Simulation summary

Ba2STe in R-3m by GW (G0W0@PBE) => theoretical band gap 2.7 eV
ordered Ca0.5Sr0.5GeO3 in P4/mmm by PBE+D3(BJ) => elastic constant C44 135.0 GPa
Ta2VMn in P2/m by PBE => transverse speed of sound in a polycrystal 2.416 km/s, elastic Debye temperature 325.4 K
PtNi5Al2 in R-3m, at 6 GPa by WC => theoretical band gap 0.0 eV
SnReSe4 in P2/m by LDA => density of states within about 0.2 eV of the Fermi level 0.818 states/eV per atom, spin polarisation near the Fermi level 5.95 %, largest spin moment on one atom 0.163 μB
ordered Ge0.25Si0.75O2 in Immm by PBE0@PBE => theoretical band gap 6.3 eV
YAlN2 in P3m1, lattice parameters set to YScN2 values by PBE => theoretical smallest direct gap 1.418 eV
VGeO4 in Cmmm by SevenNet-l3i5 (machine-learned potential) => shear modulus (Hill average) 109.6 GPa, Young's modulus (Hill average) 285.1 GPa
κ-Co3AlC in Pm-3m by PBE => longitudinal speed of sound in a polycrystal 7.463 km/s, transverse speed of sound in a polycrystal 4.073 km/s, elastic Debye temperature 621.9 K
MoSTe, nanosheet, biaxial in-plane strain ε = +3% by LDA (remark: doubtful) => ionization potential 4.4 eV
ordered In0.5Ga0.5S0.25Se0.75 in P3m1, +2.4% isotropic strain within the (0001) plane by PBE+D3(BJ) => energy relative to the unstrained cell 7.741 meV/atom, mean in-plane stress, positive in tension 1.965 GPa
In3GaAl2N6 in P3m1 by PBEsol+D3(BJ) => theoretical band gap 0.2 eV
Pb2TiSnO6 in P4/mmm by WC (remark: doubtful: it includes the strain energy of another functional's geometry) => energy of formation -1.9 eV per atom
BiSb3Se2Te4 in Imm2, at p = 0.5 GPa by r2SCAN => lattice constant a 4.244 Å, lattice constant b 6.365 Å, lattice constant c 22.41 Å, density 6.818 g/cm³, mean distance to the nearest neighbour 3.000 Å, shortest distance from Se to its first shell of neighbours 2.968 Å
Li12Ga4SO11 in Amm2 by r2SCAN+rVV10 => mean electron mass 0.53 electron masses
CdPbTe2 in R3m, lattice parameters set to CdHgTe2 values by PBEsol => mean distance to the nearest neighbour 2.768 Å, mean distance from the Pb site to its 4 nearest neighbours 2.974 Å
zinc-blende BeSe by rSCAN => volume 17 Å³ per atom
NbZr3N4 in Cmmm by LAK => density of states within about 0.2 eV of the Fermi level 0.393 states/eV per atom
BaPbHf2O6 in Amm2 by PBE (remark: doubtful) => energy of formation -2.9 eV per atom
ordered In0.75Ga0.25As0.25Sb0.75 in Pmm2, shear strain of +5.4% between the [100] and [010] directions by TPSS => theoretical band gap 0.0 eV
ReMoS2Te2 in P3m1 by LAK => density of states within about 0.2 eV of the Fermi level 0.502 states/eV per atom
ScAlO3 in R3c, [0001] axis strained uniaxially by -3.6% by PBEsol => mean transverse strain 0.657 %
CoPt2Si6 in P-3m1 by PBEsol (remark: doubtful) => lattice constant c 9.859 Å
Sr2Fe2OS2F2 in I4/mmm, spins ferromagnetic by PBE => volume 16 Å³ per atom [expt.: Sr2Fe2OS2F2 (I4/mmm): volume = 16.32 Å³/atom (293 K, diffraction)]